First-principles data

ordered SnS0.8Se1.2 (#156) | r²SCAN+D3(BJ) | E_form -0.48 eV atom⁻¹
Ba2BiSbO6 (#148) | HSE06 | lattice parameter along the a axis 6.067 Å | lattice constant c 14.71 Å | crystallographic density Dx 7.452 g/cc | nearest-neighbor distance averaged over all atoms 2.181 Å; vs experiment: a = 6.057, c = 14.781 Å (diffraction)
ScCoF6 (#148) | r2SCAN | spin polarization around the Fermi energy -100 % | largest on-site spin moment 3.254 μ_B
Al4NPAs2 (P3m1) | r2SCAN | crystallographic density Dx 3.331 g/cc | nearest-neighbor distance averaged over all atoms 2.215 Å | lattice parameter along the a axis 3.763 Å | lattice constant c 12.31 Å | mean first-shell distance at the Al site 2.296 Å
Mg5Sn3 (#123) | PBEsol | E_form -0.13 eV atom⁻¹
Zn2HgS3 (#1) | PBEsol | hole effective mass (harmonic mean over directions) 0.550 m_e
AsSeBr (#156) | LDA | hole effective mass (harmonic mean over directions) 0.670 m_e | median optical excitation energy 3.176 eV
Mn2Co3Si (#164) | RPA@PBEsol (remark: doubtful: it includes the strain energy of another functional's geometry) | E_form -0.27 eV atom⁻¹
LaV2O6 (#12) | SevenNet-0 (machine-learned potential) (remark: doubtful: it relaxed to a cell whose proportions differ from the given one's by over 8%; without LO-TO splitting) | highest-frequency Γ mode without LO–TO splitting 886 cm^-1
CrWN2 (Cm), -2.25% biaxial strain in the (001) plane | PBEsol (remark: doubtful) | E(ε) − E(0) 19.54 meV atom⁻¹
rock salt NiO, ε_biax = +1.6% in the (001) plane | r2SCAN (remark: not the ground state) | crystallographic density Dx 6.608 g/cc | nearest-neighbor distance averaged over all atoms 2.072 Å | smallest first-neighbour distance of nickel 2.072 Å | maximum first-shell bond length around nickel 2.128 Å | out-of-plane strain ε⊥ for the (001) orientation -1.055 %; vs experiment: unstrained NiO (cubic, Fm-3m): density = 6.67 g/cm³ (298 K)
SiSn (I-4), +1.6% biaxial strain in the (001) plane | GFN1-xTB (tight binding) | E(ε) − E(0) 2.884 meV atom⁻¹ | average in-plane stress (σxx + σyy)/2 (tensile > 0) 1.101 GPa
PuSi2 (Cmmm) | PBEsol | E_form -0.68 eV atom⁻¹
CaB2F8 (#164), ε_biax = +1.6% in the (0001) plane | LDA | mean atomic volume 10.7 Å^3/atom; vs experiment: unstrained CaB2F8 (Pbca): volume = 12.56 Å³/atom (diffraction)
NbTaSi3C5 (#156) | LDA (remark: doubtful: it includes the strain energy of another functional's geometry) | E_form -0.02 eV atom⁻¹
BaLuCuTe3 (#63) | WC | electron effective mass m* 0.46 m_e
Ca3NiN3 (#63) | MS1 | magnetization M 0.14 Bohr magnetons per atom
Sn2ZnO2Cl2 (#12) | HSE06 | calculated VBM–CBM gap 3.29 eV
Ir2AgCu3Al2 (#160), ε_biax = -2% in the (0001) plane | PBEsol | mean atomic volume 12.9 Å^3/atom
Ni7GaAs2 (#139), ε_biax = +2% in the (001) plane | MACE-MPA-0 (machine-learned potential) | E(ε) − E(0) 2.523 meV atom⁻¹ | average in-plane stress (σxx + σyy)/2 (tensile > 0) 1.502 GPa
Cs2IrBr5 (#123) | MACE-MPA-0 (machine-learned potential) | mean atomic volume 39.5 Å^3/atom
Zr3Ti3GaBi2 (#189), ε_biax = +2.4% in the (0001) plane | LAK | electronic density of states near the Fermi level (within about 0.2 eV) 0.368 states/eV per atom
AuAl (#11), +1% axial strain in the [001] direction | r2SCAN | mean atomic volume 17.1 Å^3/atom
CaCoGe (#62), under 6 GPa | r2SCAN | electronic density of states near the Fermi level (within about 0.4 eV) 0.684 states/eV per atom | polycrystalline shear modulus in the Voigt-Reuss-Hill approximation 56.07 GPa | E_VRH 144.6 GPa | H − H(P4/nmm) 56.54 meV atom⁻¹ | Poisson's ratio (Voigt–Reuss–Hill average) 0.290 | polycrystalline P-wave velocity 5.701 km/s